Calculated properties

Rb3RuF6 [I4/mmm] was studied in PBEsol, where its volume equals 19.8 Å³/atom.
TiLaGe [P4/nmm, no. 129] was studied in r2SCAN (remark: doubtful: it includes the strain energy of another functional's geometry), where its formation energy from the elements equals -0.70 eV atom⁻¹.
Within MACE-MPA-0 (machine-learned potential), In4PAs2Sb [Pm] is found to have a formation energy from the elements of -0.19 eV atom⁻¹.
FeSbAs [Pmn21, no. 31] (-0.5% (001) biaxial strain) was studied in PBE, where its total energy per atom referenced to zero strain equals 0.849 meV/atom and its avg. in-plane stress (+ = tension) equals -1.474 GPa.
Within PBEsol, InLiCs2Cl6 [R-3m, no. 166] is found to have a volume of 27.3 Å³/atom. As measured, it has a volume of 28.02 Å³/atom (diffraction).
Within PBE, a freestanding sheet of ZnPt3Se4 (remark: doubtful) is found to have a conduction band minimum below the vacuum level of 5.20 eV.
sulvanite-type NbCu3S4 (uniaxial strain ε = +2% along [001]) was studied in HSEsol, where its calculated minimum direct energy gap equals 3.114 eV.
Within MACE-MPA-0 (machine-learned potential), ordered Hf0.25Zr0.75Se2 [P-43m, no. 215] (at 1 GPa) is found to have a volume of 24.0 Å³/atom.
Within PBEsol, InRu6La2Si3 [Pmm2, no. 25] (uniaxial strain ε = +1.5% along [001]) is found to have a mean transverse strain ε_trans of -0.507 %.
Within PBE, Ta3VSe10 [Amm2] (at 1 GPa) is found to have a calculated Eg of 0.20 eV.
InBP2 [P3m1, no. 156] was studied in PBE+D3(BJ), where its volume equals 15.8 Å³/atom.
HfPbS3 [Pnma, no. 62] (uniaxial strain ε = -1.5% along [010]) was studied in PBEsol, where its volume equals 22.6 Å³/atom. In the lab, unstrained HfPbS3 (Pnma) shows a volume of 23.40 Å³/atom (diffraction).
PtIrGeSi [Pm, no. 6] was studied in MACE-MPA-0 (machine-learned potential), where its compression modulus equals 191 GPa.
Within PET-MAD-S 1.6 (machine-learned potential), BeGeAs2 [R3m, no. 160] is found to have a compression modulus of 68 GPa.
Within LDA (VWN), ZnGeN2 [P-6m2, no. 187] (at 12 GPa) is found to have a calculated Eg of 0.00 eV. Experimentally, ZnGeN2 (Pna21) at ambient pressure has a band gap of 3.2 eV (powder, diffuse reflectance at room temperature).
Within PET-OMat-S (machine-learned potential), hcp Rh (uniaxial strain ε = +1.6% along [11-20]) is found to have a volume of 14.2 Å³/atom. As measured, unstrained Rh (Fm-3m) has a volume of 13.75 Å³/atom (diffraction).